Simulation summary

| formula | symmetry | case | method | volume [A^3/atom] | experiment |
|---|---|---|---|---|---|
| ordered Mg₀.₅Cd₀.₅S₀.₇₅Se₀.₂₅ | Cmm2, No. 35 | - | PET-OMat-S (machine-learned potential) | 25 | - |
| ordered Cd₀.₇₅Hg₀.₂₅Te | Amm2, No. 38 | - | DFT-HSE06 | 35 | - |
| ordered FeTe₀.₅Se₀.₅S | Pm, No. 6 | at 4 GPa | PET-OMat-S (machine-learned potential) | 16 | - |
| MoMgF₆ | P3̄1c, No. 163 | - | DFT-r2SCAN | 13 | - |
| Ni₂AsI | R3m, No. 160 | at 1.5 GPa | rev-vdW-DF2 | 19 | - |
| PtTaGe | Pnma, No. 62 | - | DFT-HSE06 | 16 | - |
| AuAgPt₈ | P2/m, No. 10 | - | DFT-r2SCAN | 16 | - |
| ordered Hf₁.₅Zr₀.₅BiAs | P3m1, No. 156 | - | r2SCAN+SOC | 23 | - |
| ordered Cd₀.₂₅Hg₀.₇₅S₀.₂₅Te₀.₇₅ | Amm2, No. 38 | - | SCAN | 32 | - |
| W₇Ti₂ | P3̄m1, No. 164 | +3.6% uniaxial strain along [1-100] | DFT-r2SCAN | 16 | - |
| TbCuAs2 | P4/nmm | +0.75% biaxial strain in the (001) plane | DFT-PBEsol | 18 | unstrained TbCuAs2 (P4/nmm): volume = 18.83 Å³/atom (293 K, diffraction) |
| FeSc₂Mg | P4/mmm, No. 123 | +1% biaxial strain in the (001) plane | DFT-r2SCAN | 19 | - |